DFT results

crystal	space group	system	functional	remark	result	expt.
La2InGa3Al4	No. 38	-0.8% [001] uniaxial strain	DFT-PBEsol	without LO-TO splitting	maximum zone-center phonon frequency (no LO-TO splitting) 295 1/cm	-
K2FeGeTe4	No. 121	+0.5% [001] uniaxial strain	DFT-HSE06	-	calculated energy band gap 0.99 eV	-
TiTaMo2	No. 216	-	PET-OMAD-S (machine-learned potential)	-	average volume per atom 15.8 Å³/atom	-
K4Na2AsSb	No. 187	-	SevenNet-l3i5 (machine-learned potential)	without LO-TO splitting	maximum zone-center phonon frequency (no LO-TO splitting) 168 1/cm	-
magnesium germanium nitride	No. 160	-	DFT-PBEsol	-	elastic modulus C33 299.6 GPa; elastic modulus C44 51.70 GPa; polycrystalline Poisson's ratio ν (Hill average) 0.284; isotropic aggregate VP 7.299 km s⁻¹; S-wave velocity of the polycrystalline material 4.007 km s⁻¹; elastic-constant Debye temperature TD 581.3 K	-
SrCa2PbSe4	P2/m	-	r2SCAN-L	-	electron effective mass m* 0.34 m0	-
PdAgO2	No. 166	-	PBEsol+DMFT	-	long-time d-shell moment in the paramagnet (maximum over sites) 0.605 μ_B; largest unscreened (instantaneous) d-shell local moment 1.260 μ_B; mass enhancement factor 1.898	-
Ga3ScO6	R-3	-	DFT-r2SCAN	-	electron effective mass m* 0.30 m0	-
Pt7Ni2	No. 162	under an applied pressure of 2.5 GPa	DFT-PBEsol	-	density of electronic states g(E) within roughly 0.2 eV on either side of the Fermi level 1.575 states/eV per atom; electron spin polarization in an energy window around EF -39.35 %; highest spin moment of any atom 0.860 μ_B	-
Sn2SSe3	P-1	-	DFT (LDA)	doubtful	electron effective mass m* 0.33 m0	-
SnSb4Se7	No. 164	-	TASK	-	calculated minimum direct energy gap 0.519 eV	-
SrCd3In6O12Te	R3m	-	DFT-PBEsol	-	GH 13.17 GPa; polycrystalline Young's modulus (Hill) 37.11 GPa; frequency of the highest optical mode at Γ in the computed cell 630.7 1/cm; excess enthalpy over a mechanical mixture of I-43m Sr4In6O12Te and I-43m Cd4In6O12Te 1.211 meV atom⁻¹; polycrystalline Poisson's ratio ν (Hill average) 0.409; isotropic aggregate VP 4.128 km s⁻¹	-
LiCuS	No. 63	-	DFT-PBEsol	-	calculated energy band gap 0.93 eV	LiCuS (phase not stated): optical gap = 2.5 eV (forbidden direct transition assumed, sputtered film, optical transmission and reflection)
YAlI4	No. 12	-	rVV10	-	calculated energy band gap 0.59 eV	-
trigonal selenium	No. 152	-0.75% [1-100] uniaxial strain	rVV10	doubtful: it relaxed to a cell whose proportions differ from the given one's by over 8%	average volume per atom 26.7 Å³/atom	unstrained Se (P3221): volume = 27.10 Å³/atom (diffraction)
rhombohedral potassium niobium oxide	-	ε = +4.5% along [11-20], all other strain components zero	DFT-HSE06	-	calculated minimum direct energy gap 4.822 eV	-
TiWC	Cm	-	DFT-PBEsol	-	K0 274 GPa	-
D022 vanadium trialuminide	-	+1.6% [100] uniaxial strain	TM	-	average volume per atom 14.5 Å³/atom	-
CsPd2H	No. 227	-	optB88-vdW	without LO-TO splitting	maximum zone-center phonon frequency (no LO-TO splitting) 1055 1/cm	-
Na2YSbTe4	No. 10	-	DFT-HSE06	-	calculated energy band gap 1.41 eV	-
IrPdO4	No. 65	-	DFT-PBEsol	-	density of electronic states g(E) within roughly 0.2 eV on either side of the Fermi level 0.674 states/eV per atom; electron spin polarization in an energy window around EF 6.40 %; highest spin moment of any atom 0.246 μ_B	-
Sr5Bi2O2	No. 123	-	DFT-PBEsol	-	average volume per atom 28.1 Å³/atom	-
InS	I4/mmm	-	DFT-PBEsol	doubtful: the cell is unstable against strain in DFT	elastic modulus C11 50.66 GPa; elastic modulus C12 87.20 GPa; elastic modulus C13 33.28 GPa; elastic modulus C33 67.92 GPa; elastic modulus C44 13.81 GPa	-
HgInSe	P-6m2	-	DFT-r2SCAN	doubtful	unit-cell edge length c 14.23 Å	-